SnRh₆Mg₅ in Cmmm, orthorhombic by HISS => calculated Eg 0.0 eV
CsCl-type TlLa by HSE06 => calculated Eg 0.0 eV
Pd₆Ge₂Sb in P6̄2m, hexagonal by r²SCAN => calculated Eg 0.0 eV
Cu₄Ca₃Sr in P3m1, trigonal, (112̄0)-oriented surface, 8.3 Å thick by HISS => calculated Eg 0.0 eV
MnScGe in Pnma, orthorhombic by HISS (remark: not the ground state) => calculated Eg 0.0 eV
BaBi2F12 in P-1 by HSE06+D3(BJ) => calculated Eg 4.9 eV
Ge₃As₂P in C2/m, monoclinic by PBEsol+D3(BJ) => calculated Eg 0.5 eV
MnCo4Ni4 in I4/mmm, (100) surface, 11.1 Å film by HSE12 => calculated Eg 0.0 eV
Sc₆Se₅S in C2/m, monoclinic, (010)-oriented surface, 5.7 Å thick by HSE06 => calculated Eg 0.0 eV
Co₃FeSc₂, slab cut parallel to the (101̄0) plane, thickness: approx. 8 Å, indexing: ordered cell by HSE06 => calculated Eg 0.0 eV
SnMgO₂ in Pmm2, orthorhombic by HSE06 => calculated Eg 1.8 eV
B20 manganese monosilicide, (001)-oriented surface, 4.5 Å thick by r²SCAN => calculated Eg 0.0 eV [experimental value: bulk MnSi (P213): band gap 0 eV (a metal, no gap)]
Sn₄Ge₃C in P4̄3m, cubic by r²SCAN => calculated Eg 0.0 eV
Pd6CuAl2 in Fmmm by HSE06 => calculated Eg 0.0 eV
LaSc5Zn4 in P4/mmm, (101) surface, 9.8 Å film by HSE06 => calculated Eg 0.0 eV
Al₂Ga₃P₃Sb₂ in R3m, rhombohedral, (112̄0)-oriented surface, 8.1 Å thick by HSE06 => calculated Eg 1.5 eV
Nb4SeS7 in P3m1 by HSE06+D3(BJ) => calculated Eg 0.0 eV
TiCaSb₂ in R3m, rhombohedral by HSE06 => calculated Eg 0.0 eV
IrV₂Ti in Ama2, orthorhombic, (110)-oriented surface, 3.9 Å thick by r²SCAN+SOC => calculated Eg 0.0 eV
ZnPt₅Rh₄ in P4/mmm, tetragonal, (101)-oriented surface, 5.4 Å thick by HISS => calculated Eg 0.0 eV
CsCl-type NpAs in Pm-3m by HSE06 => calculated Eg 0.0 eV
BiBa₂KO₅ in Immm, orthorhombic, (010)-oriented surface, 12.9 Å thick by PBEsol => calculated Eg 0.9 eV
BiSrO₂Cl in P2₁/m, monoclinic, (010)-oriented surface, 6.3 Å thick by HSE06 => calculated Eg 4.4 eV [experimental value: bulk BiSrO2Cl (Cmcm): band gap 3.5 eV (powder)]
Pd3Au4 in Immm, (010) surface, 7.9 Å film by r²SCAN => calculated Eg 0.0 eV
RhTa₈, slab cut parallel to the (110) plane, ca. 14 Å thick, outermost tantalum exchanged for molybdenum by r²SCAN => calculated Eg 0.0 eV
Zn₂Ba in Imma, orthorhombic, (110)-oriented surface, 10.5 Å thick by HISS => calculated Eg 0.0 eV
Y₃AsS₂ in Immm, orthorhombic by HSE06 => calculated Eg 0.0 eV
PdNa₂H₆ in Fm3̄m, cubic by HSE12s => calculated Eg 3.9 eV
BiGa₂In₆ in C2/m, monoclinic, (110)-oriented surface, 8.5 Å thick by vdW-DF3-opt1 => calculated Eg 0.0 eV
CoFe₂ in P6̄m2, hexagonal, (112̄0)-oriented surface, 7.3 Å thick by HSE06 => calculated Eg 0.0 eV
ZnPd₂LaMg in I4̄m2, tetragonal by r²SCAN+SOC => calculated Eg 0.0 eV
Y5Sn3 in I4/mcm, (101) surface, 8.1 Å film by HSE06 => calculated Eg 0.0 eV